First-principles data

crystal  space group  system  method  remark  result  lab value
Hf2ZrGeO8  P2/m  neutral antisite Ge on the Hf sublattice, supercell size: 24 atoms, reference: pure elements  MACE-MPA-0 (machine-learned potential)  -  formation energy 6.30 eV  -
ZnSiCS  R3m  (11-20) surface, 6.6 Å film  PBEsol  -  surface energy 1.01 J/m2  -
Ba2PbTiO6  P4mm  neutral antisite Pb on the Ba sublattice, supercell of 40 atoms  PBE  -  mean outward shift of the defect site's first shell of neighbours 0.016 Å; largest shift of a host atom 0.119 Å  -
HfSiO4  F-43m  (110) facet, slab thickness = 11.7 Å  HSE06@PBE  -  theoretical band gap 2.53 eV  bulk HfSiO4 (amorphous): band gap 6.0 eV
K5Cl3Br2  Immm  (100) facet, slab thickness = 4.5 Å  PBE  doubtful: it includes the strain energy of another functional's geometry  surface energy 0.24 J/m2  -
Cd6ZnHg3Se2Te8  C2  -  r²SCAN  -  volume 33.3 Å³/atom  -
NaPd3O4  Pm-3n  -  LAK  -  density of states within about 0.4 eV of the Fermi level 0.346 states/eV per atom  -
LaYZr2O7  Imma  -  LAK  doubtful: it includes the strain energy of another functional's geometry  energy of mixing from La2Zr2O7 and Y2Zr2O7 in the Fd-3m structure 4.184 meV/atom  -
Ga3Al3P2As4  Cm  -  PBE  -  lattice constant a 13.27 Å; lattice constant b 4.004 Å; lattice constant c 11.32 Å; β of the conventional cell 115.2 °  -
beta-GaS  P63/mmc  two-dimensional crystal, 2 layers thick  PET-OMAD-S+D3(BJ) (machine-learned potential)  -  cleavage energy 0.45 J/m2  -
ScN  -  (001) surface slab, roughly 11 Å in thickness, outermost Sc sites occupied by Y  LDA  -  work function 2.78 eV  -
TiGeO4  Cmmm  (010) surface, 9.8 Å film  HSEsol  -  theoretical smallest direct gap 2.257 eV  -
PdAuSn8  C222  (100) facet, slab thickness = 6.6 Å  r²SCAN  -  surface energy 0.42 J/m2  -
trigonal Te  P3121  (0001) surface, 6.0 Å film  LDA  -  electron affinity 4.98 eV  Te (hexagonal, P3121): electron affinity 4.44 eV
TaNbRu6  C2/m  neutral Ta vacancy, 32-atom cell, from the pure elements  SevenNet-l3i5 (machine-learned potential)  -  formation energy 3.19 eV  -
CoRhAl4  R-3m  (11-20) facet, slab thickness = 8.1 Å  PET-OMat-S (machine-learned potential)  -  surface energy 1.37 J/m2  -
BaSrZn2O2S2  Amm2  (010) surface, 9.6 Å film  PBE  -  electron affinity 1.97 eV  -
ZrCuInBi  P4/nmm  (100) facet, slab thickness = 4.2 Å  PBE  -  density of states within about 0.2 eV of the Fermi level 0.539 states/eV per atom  -
Ruddlesden-Popper Ba2ZrO4  I4/mmm  -  rigid-ion Morse (force field)  -  volume 17.0 Å³/atom  volume 17.16 Å³/atom (diffraction)
PdNiSi2  Pmc21  (010) facet, slab thickness = 11.7 Å  PBE  doubtful: it includes the strain energy of another functional's geometry  surface energy 1.70 J/m2  -
CsCl-type IrAl  -  -  PBEsol  -  volume 13.4 Å³/atom  -
SnPbGe6S3Se5  -  two-dimensional crystal  r²SCAN  doubtful: it relaxed to a cell whose proportions differ from the given one's by over 8%  hole mass (harmonic mean over directions) 0.770 m_e; energy of mixing from Sn2Ge6S3Se5 and Pb2Ge6S3Se5 as such sheets -0.992 meV/atom  -
In3GaSe4  Cm  two-dimensional crystal, 2 layers thick  r2SCAN+D3(BJ)  doubtful  ionization potential 5.74 eV  -
SrBiO2Br  Cmcm  -  LDA  -  formation energy -2.29 eV/atom  -
Sc2InGaO6  R3  -  MACE-MPA-0+D3(BJ) (machine-learned potential)  -  bulk modulus 169 GPa  -
AuSn2  I4/mmm  (001) facet, slab thickness = 12.9 Å  rev-vdW-DF2  -  density of states within about 0.2 eV of the Fermi level 0.431 states/eV per atom  -
CdHgZn3S5  R3m  -  PBE  -  electron effective mass 0.14 m_e  -
InP  -  (110) film, about 13 Å thick  WC  -  theoretical band gap 0.95 eV  -
RhWO2S2  Cmmm  -  PBE  -  density of states within about 0.2 eV of the Fermi level 0.519 states/eV per atom  -
GaCo  -  (110) surface slab, approximately 12 Å thick  LDA  -  density of states within about 0.2 eV of the Fermi level 0.600 states/eV per atom  -
WMoTe4  Cm  sheet, 2 layers  PBE0@PBE  doubtful  electron affinity 3.18 eV  -
B2 NiMn  Pm-3m  (110) facet, slab thickness = 6.1 Å  PBEsol  -  work function 4.66 eV  -